DFT-PBEsol run on BiSbSTe2 (space group Cm) (remark: doubtful: the gap is so narrow that the bands may be inverted) finished: average electron effective mass = 0.16 m_e
PET-OMat-S (machine-learned potential) run on TiMoN2 (space group P-6), -0.5% uniaxial strain along [1-100] finished: strain energy per atom = 0.225 meV atom⁻¹, uniaxial stress (tension positive) = -1.529 GPa
DFT-PBEsol run on ZrC (space group R-3m) finished: V/N = 16.4 A^3/atom [observed: ZrC (Fm-3m): volume = 12.98 Å³/atom (298 K, diffraction)]
DFT-r2SCAN run on Co2NiCu (space group R3m) finished: computed band-gap energy = 0.00 eV
DFT-PBE run on monoclinic NaOH (space group P21/m), +1.6% uniaxial strain along [001], other dimensions held finished: mean nearest-neighbor separation = 1.427 Å, distance from oxygen to the closest atom in its first coordination shell = 0.973 Å, longest O bond length in the first coordination shell = 0.973 Å
PBEsol+SOC run on SrLiSn (space group P63/mmc) finished: average DOS within approximately ±0.4 eV of the Fermi level = 0.231 states/eV per atom
DFT-PBEsol run on WMoC (space group I-4m2), uniaxial [110] strain of -0.8% finished: average DOS within approximately ±0.2 eV of the Fermi level = 0.411 states/eV per atom, strain energy per atom = 1.151 meV atom⁻¹, uniaxial stress (tension positive) = -3.724 GPa
DFT (LDA) run on NbTi3C4 (space group R-3m), +1% biaxial strain in the (0001) plane finished: cell parameter a = 3.083 Å, unit cell dimension c = 29.60 Å, calculated density = 5.818 g/cm3, mean nearest-neighbor separation = 2.158 Å, distance from titanium to the closest atom in its first coordination shell = 2.146 Å, longest Ti bond length in the first coordination shell = 2.168 Å
PET-OMat-S (machine-learned potential) run on Mg2Hg2TeSe3 (space group R3m) finished: VRH shear modulus G = 13.38 GPa, Hill Young's modulus EH = 36.06 GPa, second-order elastic constant C11 = 61.45 GPa, second-order elastic constant C12 = 30.64 GPa, second-order elastic constant C13 = 26.11 GPa, second-order elastic constant C33 = 67.16 GPa
DFT-PBEsol run on NiSi (space group F-43m) (remark: doubtful: it includes the strain energy of another functional's geometry) finished: formation energy per atom = 0.28 eV atom⁻¹ [observed: NiSi (Pnma): formation enthalpy = -83.9 kJ/mol (298 K)]
MACE-MPA-0 (machine-learned potential) run on GaGeSiO6 (space group P2), ε_biax = -0.75% in the (010) plane finished: V/N = 16.6 A^3/atom
DFT-PBE run on Fe5Ni2 (space group C2/m) finished: formation energy per atom = 0.02 eV atom⁻¹